{"compound": "V4GaSnC2", "space_group": "P-6m2", "method": "PET-OMat-S (machine-learned potential)", "C44 [GPa]": 108.7, "ν_VRH": 0.229, "aggregate compressional wave velocity VP [km/s]": 6.523, "vt (polycrystal) [km/s]": 3.868, "Debye temperature ΘD from the average sound velocity [K]": 545.3}
{"compound": "AgCNS", "space_group": "C2/c", "system": "at 16 GPa", "method": "DFT (PBEsol)", "softest optical mode frequency at q = 0 (negative if unstable) [cm-1]": 19.98, "direction-averaged optical dielectric constant": 7.621, "mean long-wavelength refractive index": 2.761}
{"compound": "Sr2AlNbO6", "space_group": "Fm-3m", "system": "under biaxial strain of +2% in the (001) plane", "method": "MACE-MPA-0 (machine-learned potential)", "elastic strain energy [meV atom⁻¹]": 8.549, "average in-plane stress (tensile positive) [GPa]": 5.381}
{"compound": "TiPS", "space_group": "P4/nmm", "method": "SCAN", "calculated bandgap energy [eV]": 0.0}
{"compound": "BNbO4", "space_group": "F-43m", "method": "SOGGA11", "arithmetic mean of the Voigt and Reuss shear moduli [GPa]": 36.31, "modulus of elasticity (Hill average) [GPa]": 99.91, "C11 [GPa]": 165.7, "C12 [GPa]": 118.2, "C44 [GPa]": 48.32}
{"compound": "Rb4HCl2Br", "space_group": "P2/m", "method": "vdW-DF-cx", "remark": "doubtful", "hole conductivity effective mass (directional harmonic mean) [m₀]": 4.648}
{"compound": "alpha′-Ag3In", "space_group": "Pm-3m", "observed": "volume 17.79 Å³/atom (diffraction)", "method": "DFT-LDA", "average volume per atom [Å^3/atom]": 17}
{"compound": "In2Al2PSbAs2", "space_group": "Pm", "method": "r2SCAN+D4", "alloy formation enthalpy from the Pmm2 parent compounds In2Al2PAs3 and In2Al2PSb3 [meV atom⁻¹]": 19.11}
{"compound": "Be2SnGeAs4", "space_group": "I-4", "system": "+2% biaxial strain in the (001) plane", "method": "PET-OMat-S (machine-learned potential)", "softest optical mode frequency at q = 0 (negative if unstable) [cm-1]": 87.39}
{"compound": "MgRh2ZnGa2", "space_group": "P-3m1", "method": "HSE06 hybrid DFT", "calculated bandgap energy [eV]": 0.0}
{"compound": "SrPt2As2", "space_group": "I4/mmm", "method": "r2SCAN meta-GGA", "N(E) within ~0.2 eV of EF [states/eV per atom]": 0.420, "direction-averaged Drude plasma frequency [eV]": 4.778, "basal-plane Drude plasma energy ħω_p [eV]": 5.093, "direction-averaged ρλ [10⁻¹⁶ Ω m²]": 15.81, "basal-plane ρλ [10⁻¹⁶ Ω m²]": 14.71, "out-of-plane (c-axis) ρλ product [10⁻¹⁶ Ω m²]": 18.60}
{"compound": "Rb2MgCdF6", "space_group": "Fm-3m", "system": "under biaxial strain of +1.5% in the (001) plane", "method": "r2SCAN meta-GGA", "softest optical mode frequency at q = 0 (negative if unstable) [cm-1]": 80.91, "direction-averaged optical dielectric constant": 2.205, "mean long-wavelength refractive index": 1.485, "Δn (ne − no)": -0.002}
{"compound": "Ba3GeO", "space_group": "Imma", "method": "DFT (PBEsol)", "softest optical mode frequency at q = 0 (negative if unstable) [cm-1]": 14.81}
{"compound": "CaIn2O4", "space_group": "P21/m", "observed": "CaIn2O4 (orthorhombic, Pnma): band gap 3.88 eV (powder, diffuse reflectance)", "method": "HSE06 hybrid DFT", "calculated bandgap energy [eV]": 3.5}
{"compound": "Ta2PtPd", "space_group": "Amm2", "method": "DFT (PBEsol)", "formation enthalpy [eV/atom]": -0.4}
{"compound": "Mg2CdSe3", "space_group": "Cmc21", "method": "PET-OMAD-S (machine-learned potential)", "formation enthalpy [eV/atom]": -1.0}
{"compound": "PdTeO3", "space_group": "P21/m", "system": "under biaxial strain of -0.5% in the (001) plane", "method": "rMGGAC", "calculated bandgap energy [eV]": 0.9}
{"compound": "Pb3SrO4", "space_group": "Cmmm", "method": "mBJ", "remark": "doubtful", "conduction-band effective mass [m₀]": 0.22}
{"compound": "NaIn3P2Te2", "space_group": "P-4m2", "system": "on the lattice of AgIn3P2Te2", "method": "r2SCAN meta-GGA", "remark": "without LO-TO splitting", "maximum zone-center phonon frequency (no LO-TO splitting) [cm-1]": 324}
{"compound": "V2Mo", "space_group": "P-3m1", "method": "r2SCAN meta-GGA", "N(E) within ~0.2 eV of EF [states/eV per atom]": 1.078, "avg. Fermi velocity vF [10⁵ m/s]": 3.498, "direction-averaged Drude plasma frequency [eV]": 5.823, "basal-plane Drude plasma energy ħω_p [eV]": 5.979, "c-axis unscreened plasma energy [eV]": 5.496, "direction-averaged ρλ [10⁻¹⁶ Ω m²]": 6.594}
{"compound": "half-Heusler CuMgBi", "system": "at 3 GPa", "method": "PET-OMAD-S (machine-learned potential)", "remark": "without LO-TO splitting", "maximum zone-center phonon frequency (no LO-TO splitting) [cm-1]": 213}
{"compound": "SrRuNiSi2", "space_group": "I-4m2", "method": "PET-OMat-S (machine-learned potential)", "B0 [GPa]": 81}
{"compound": "HfIrRhNi", "space_group": "Pmmm", "method": "r2SCAN meta-GGA", "N(E) within ~0.2 eV of EF [states/eV per atom]": 0.830, "avg. Fermi velocity vF [10⁵ m/s]": 3.665, "direction-averaged Drude plasma frequency [eV]": 5.150, "direction-averaged ρλ [10⁻¹⁶ Ω m²]": 8.755}
{"compound": "Pb4SSe2Te", "space_group": "P4/mmm", "method": "BLYP", "hole conductivity effective mass (directional harmonic mean) [m₀]": 0.192}
{"compound": "ordered WS1.5Se0.5", "space_group": "Pm", "method": "HSE06+D3", "average volume per atom [Å^3/atom]": 19}
{"compound": "ordered Ga0.5Al0.5P", "space_group": "P-4m2", "method": "r2SCAN meta-GGA", "unit-cell parameter a [Å]": 3.864, "cell parameter along the c axis [Å]": 5.458, "density ρ [g/cc]": 3.233, "average nearest-neighbor distance [Å]": 2.364, "minimum distance from Ga to its nearest neighbors [Å]": 2.367, "distance from gallium to the furthest atom in its first coordination sphere [Å]": 2.367}
{"compound": "PtPd3", "space_group": "Pmm2", "method": "r2SCAN meta-GGA", "average volume per atom [Å^3/atom]": 15}
{"compound": "ordered Ba0.25Sr0.75O", "space_group": "Cmmm", "method": "PBEsol+D3(BJ)", "formation enthalpy [eV/atom]": -2.9}
{"compound": "BaMgS2", "space_group": "Pnma", "method": "r2SCAN meta-GGA", "average volume per atom [Å^3/atom]": 26}
{"compound": "TiSi2-type TiGe2", "method": "HSE06 hybrid DFT", "remark": "without LO-TO splitting", "maximum zone-center phonon frequency (no LO-TO splitting) [cm-1]": 318}
{"compound": "CaLaZnNbO6", "space_group": "P1", "method": "HSE06 hybrid DFT", "formation enthalpy [eV/atom]": -2.9}
{"compound": "delafossite AgAlO2", "space_group": "R-3m", "system": "at 6 GPa", "observed": "AgAlO2 (P63/mmc) at ambient pressure: volume 11.09 Å³/atom (diffraction)", "method": "PET-OMAD-S (machine-learned potential)", "average volume per atom [Å^3/atom]": 11}